DFT results

Task: estimate the r²SCAN result for LiO6TaTe in No. 146.
Answer: magnetic moment 0.00 Bohr magnetons per atom

Task: estimate the PBE result for Hf2N2Sb in No. 139.
Answer: density ρ 9.47 g/cm3, energy relative to competing phases 187 meV/atom, cohesive energy per atom 6.35 eV per atom and N(EF) 0.12 per eV per atom

Task: estimate the r²SCAN result for barium copper antimonide (BaCu2Sb2) in No. 129.
Answer: volume per atom 23.6 Å³/atom

Task: estimate the r²SCAN result for CaIn7Ga in Fmm2.
Answer: volume per atom 25.4 Å³/atom

Measurements on H2O (I41/amd) find a volume of 6.20 Å³/atom (diffraction).
Q: What does rev-vdW-DF2 give for ice VIII (water) in No. 141?
A: The volume per atom is 6.3 Å³/atom.

Q: What does HSE06 give for antimony oxychloride (SbOCl) in No. 62?
A: The calculated band gap Eg is 3.81 eV.

Q: What does r²SCAN give for LiBeBN2 in Pmm2?
A: The density ρ is 1.86 g/cm3 and the cohesive energy per atom is 5.23 eV per atom.

Task: estimate the r²SCAN result for AcAgSb2 in Imm2.
Answer: volume per atom 28.9 Å³/atom

Task: estimate the r²SCAN result for LaCd2Si2 in I4/mmm.
Answer: density ρ 6.12 g/cm3 and N(EF) 0.38 per eV per atom

Task: estimate the PBEsol result for Tc2Pt in R-3m.
Answer: Allen–Dynes logarithmic average frequency 20.5 meV, clean-limit London penetration depth 35 nm, coherence length ξ of the defect-free superconductor 2812 nm and λ⟨ω²⟩ 190 meV²

When RbBr3 (Pnma) is measured, the formation enthalpy is -100 kcal/mol (298 K).
Task: estimate the r²SCAN+rVV10 result for rubidium tribromide (RbBr3) in No. 36.
Answer: formation energy from the elements -1.04 eV per atom

Q: What does HSE06 give for cubic double perovskite strontium aluminum tantalate?
A: The calculated minimum direct band gap is 5.23 eV and the calculated Eg (with SOC) is 5.13 eV.